First-principles data

According to HSE06, AgZnGaTe3 in P1, #1 has a calculated E_g of 0.93 eV.

At the TPSSh level, CdZn4Se5 in R3m, #160 shows a calculated E_g of 1.73 eV. When Cd0.2Zn0.8Se (alloy, zincblende, F-43m) is measured, the band gap is 2.37 eV (film, 300 K, spectroscopic ellipsometry).